{"compound": "monoclinic Rb₂FeI₄", "space_group": "P2₁", "system": "neutral vacancy on the iodine sublattice (V_I) (site 3 of 4), 28 atoms per supercell", "method": "PBEsol0", "remark": "doubtful", "calculated largest energy gap near the Fermi level [eV]": 1.383, "calculated ε(lowest unoccupied) − ε(highest occupied) [eV]": 1.383}
{"compound": "hexagonal Zr₂NiZn₃", "space_group": "P6₃/mmc", "method": "PET-OMat-S (machine-learned potential)", "frequency of the lowest Γ-point optical mode (negative values denote imaginary frequencies) [1/cm]": 54.26}
{"compound": "cubic Ru₄Pd₄SbAs₃", "space_group": "P4̄3m", "method": "GGA-PBEsol", "bulk modulus B [GPa]": 191}
{"compound": "monoclinic Ti₃RhIr₈", "space_group": "P2/m", "method": "HSE12s", "V/N [Å³ per atom]": 14.0}
{"compound": "monoclinic Sr₃Zn₃Cd₂InGa₆", "space_group": "C2", "method": "r²SCAN", "mass density [g/cm3]": 6.154, "average nearest-neighbor distance [angstrom]": 2.740, "lattice parameter a [angstrom]": 6.210, "b-axis length [angstrom]": 11.31, "c lattice constant [angstrom]": 9.819, "conventional unit-cell parameter β [deg]": 107.8}
{"compound": "monoclinic Mo₂Ge₃", "space_group": "C2/m", "system": "neutral vacancy on the germanium sublattice (V_Ge) (site 3 of 3), 30 atoms per supercell", "method": "GGA-PBEsol", "density of electronic states g(E) within roughly 0.4 eV on either side of the Fermi level [states/eV per atom]": 0.585}
{"compound": "Al2O3", "space_group": "P63/mmc", "experimental value": "Al2O3 (R-3c): volume 8.48 Å³/atom (diffraction)", "method": "GGA-PBEsol", "V/N [Å³ per atom]": 9.1}
{"compound": "Mg3Sc4Cu", "space_group": "P4/mmm", "method": "GGA-PBEsol", "density of electronic states g(E) within roughly 0.4 eV on either side of the Fermi level [states/eV per atom]": 1.076}